We ran HSE06 hybrid DFT on RbGaS2 in C2/c and found that its calculated E$_{g}$^dir is 3.85 eV.

We ran r2SCAN+U on monoclinic TaTi$_{5}$AlMnO$_{16}$ in No. 3 and found that its ρ is 5.20 g/cm^3 and its energy above the convex hull of competing phases is 26 meV per atom.

When rhombohedral Ni$_{8}$O$_{7}$ in No. 166 is calculated with r2SCAN meta-GGA, the maximum local magnetic moment is 1.57 Bohr magnetons, the saturation magnetisation μ_0M_s is 0.00 T and the energy of the lowest non-ferromagnetic order relative to the ferromagnetic state is -148.6 meV per magnetic atom.

When orthorhombic AgLi$_{2}$KP$_{2}$O$_{7}$ in No. 20 is calculated with r2SCAN+rVV10, the ρ is 3.43 g/cm^3, the energy above the convex hull of competing phases is 23 meV per atom and the atomization energy per atom is 4.90 eV atom⁻¹.

We ran r2SCAN meta-GGA on cubic AlZnCu in No. 216 and found that its magnetic moment per atom is 0.0 μ_B/atom.

When SnNb8O21 in P2/c is calculated with r2SCAN meta-GGA, the K$_{0}$ is 118 GPa.

When the (01-14) surface of BaAg2GeS4 in P3121 is calculated with r2SCAN+rVV10, the γ$_{surf}$ is 0.6 J/m².

We ran G0W0 with spin-orbit coupling on Si2TeSe3 in P42nm and found that its calculated band-gap energy is 1.5 eV.

We ran HSE06 hybrid DFT on trigonal Nb$_{2}$BaO$_{6}$ in No. 162 and found that its calculated band-gap energy is 4.9 eV. Measurements on Nb2BaO6 (C2221) find a band gap of 3.77 eV (powder, diffuse reflectance).

We ran r2SCAN meta-GGA on tetragonal ZnY$_{3}$PO$_{3}$F$_{2}$ in No. 129 and found that its mean atomic volume is 15 Å³/atom.

We ran HSE06 hybrid DFT on K3TbBr6 in P21/c (remark: 4f levels left out) and found that its calculated E$_{g}$^dir is 5.85 eV.

When tetragonal Be$_{2}$GeTe$_{4}$ in No. 121 is calculated with r2SCAN+rVV10, the magnetic moment per atom is 0.0 μ_B/atom.

We ran r2SCAN meta-GGA on the cubic AlAuY$_{2}$ (211) surface in No. 225 and found that its γ$_{surf}$ is 1.2 J/m².

We ran HSE06 hybrid DFT on CaAlB3O7 in Cmme and found that its heat of formation is -2.8 eV atom⁻¹.

When YTiSi in P4/nmm is calculated with r2SCAN meta-GGA, the elastic shear modulus is 61 GPa and the modulus of elasticity in tension is 150 GPa.

When triclinic Sc$_{7}$PtPdBi$_{7}$Sr$_{16}$O$_{48}$ in No. 2 is calculated with r2SCAN meta-GGA, the heat of formation is -2.5 eV atom⁻¹.